Calculated properties

We ran PBEsol on monoclinic Lu8O11 in Cc, No. 9 and found that its volume is 14 Å³ per atom.
We ran r2SCAN on trigonal Sc4N3Br in P3m1, No. 156 and found that its formation energy is -1.9 eV per atom.
When the (11-20) surface of CdZnSeS in R3m is calculated with r2SCAN, the surface energy is 0.3 J/m².
When Li7BiGa4O12 in Pmn21 is calculated with r²SCAN+rVV10, the density is 4.65 g/cm³, the energy above competing phases is 26 meV/atom and the cohesive energy is 4.56 eV/atom.
When hexagonal LaPd7 in P6_3/mmc, No. 194 is calculated with r2SCAN, the volume is 17 Å³ per atom.
When the (100) face of orthorhombic CuHgTeBr in Pmma, No. 51 is calculated with r2SCAN, the surface energy is 0.2 J/m².
When the (2-1-12) face of trigonal K2Sc6Se9 in P-31m, No. 162 is calculated with r2SCAN, the work function is 3.3 eV.
When tetragonal Nb5AlSb2 in I4/mcm, No. 140 is calculated with r2SCAN, the shear modulus is 94 GPa and the Young's modulus is 238 GPa.
When the (211) face of cubic RbMoO3 in Pm-3m, No. 221 is calculated with r2SCAN (remark: on (211), next to O and Rb), the barrier to splitting gaseous H2 in r2SCAN is 0.86 eV and the transition-state energy for splitting H2 in r2SCAN is 0.86 eV.
We ran r2SCAN on Sm2BiSb in P63/mmc and found that its density is 7.96 g/cm³, its energy above competing phases is 47 meV/atom and its states at Fermi level is 0.14 per eV per atom.
When MgF2 in P-31m is calculated with EOM-CCSD, the mean energy of the F centre's absorption band by EOM-CCSD is 5.81 eV, the photon energy of the lowest part of the F centre's band by EOM-CCSD is 5.55 eV and the splitting of the F centre's band by EOM-CCSD is 0.59 eV.
We ran HSE06 on hexagonal MgCrO4 in P6_3mc, No. 186 and found that its calculated band gap is 3.9 eV.
We ran r2SCAN on hexagonal AuMo2N3 in P-6m2, No. 187 and found that its shear modulus is 123 GPa and its Young's modulus is 323 GPa.
When jadeite (NaAlSi2O6) in C2/c is calculated with r2SCAN, the volume is 10 Å³ per atom. When NaAlSi2O6 (C2/c) is measured, the volume is 10.03 Å³/atom (114 K, diffraction).
When the (010) face of orthorhombic La3InTe2 in Cmcm, No. 63 is calculated with r2SCAN, the adsorption energy of whole CH4 in r2SCAN is -0.15 eV.
We ran r2SCAN on orthorhombic LaPrNi8Ru2 in C222, No. 21 and found that its volume is 15 Å³ per atom.
We ran PBEsol on AlB2-type TaB2 (compare: mixture) and found that its volume in PBEsol is 9.03 Å³ per atom and its formation energy in PBEsol is -0.716 eV per atom. In experiments on it, the volume is 8.98 Å³/atom (diffraction) and the formation enthalpy is -52 kcal/mol (hexagonal).
When rhombohedral V2B2C in R-3m, No. 166 is calculated with r2SCAN, the largest atomic moment is 0.39 μB, the magnetisation is 0.00 T, the size of the spin polarisation at Fermi level is 0.00 % and the lead of parallel spins over the best other order is -6 meV per magnetic atom.
We ran an estimate of Ce³⁺'s light (PBEsol ΔSCF and a learned potential's force constants) on trigonal BaCaSiO4 in P3, No. 143 (remark: in a strongly distorted host) and found that its estimated Stokes shift of Ce³⁺ is 0.24 eV and its estimated width of each of Ce³⁺'s two emission bands at 300 K is 203 meV.
We ran r2SCAN on the (101) face of orthorhombic AcRu2Ge2 in Fddd, No. 70 and found that its surface energy is 1.3 J/m².
When the (001) surface of Mn3Fe9Si4 in Amm2 is calculated with r2SCAN, the surface energy is 2.0 J/m².
When monoclinic Sr9Y2Bi2Se9 in C2/m, No. 12 is calculated with HSE06, the calculated least direct gap is 1.64 eV and the calculated band gap with spin-orbit coupling is 1.21 eV.
When orthorhombic Ta2NiPt3 in Pmm2, No. 25 is calculated with r2SCAN, the shear modulus is 92 GPa and the Young's modulus is 248 GPa.
We ran r²SCANh on BaZn15S16 in Pm and found that its volume is 21 Å³ per atom.
When monoclinic NbCl4 in C2/m, No. 12 is calculated with HSE06, the calculated least direct gap is 2.05 eV.
When Cr2O3 in Pbcn is calculated with r2SCAN, the bulk modulus is 238 GPa. Experiment gives Cr2O3 (R-3c) a bulk modulus of 231 GPa (powder, X-ray diffraction under hydrostatic compression).
We ran an optimally tuned hybrid on Na6(BO4)(BO3) in P-1 and found that its calculated band gap is 7.3 eV.
We ran r2SCAN on chalcopyrite MgSiP2 and found that its formation energy is -0.5 eV per atom.
We ran HSE06+D3 on Pd4PtCu4Zn in R3m and found that its density is 12.15 g/cm³ and its energy above competing phases is 10 meV/atom.
When hexagonal Ag3MgAlSiO6 in P-6c2, No. 188 is calculated with r2SCAN, the net magnetic moment is 0.0 μB per atom.
We ran r2SCAN on triclinic La4InAlTiTa4O20 in P-1, No. 2 and found that its formation energy is -3.3 eV per atom.
When orthorhombic CaBe2As2 in Pnma, No. 62 is calculated with r²SCAN+rVV10, the formation energy is -0.7 eV per atom.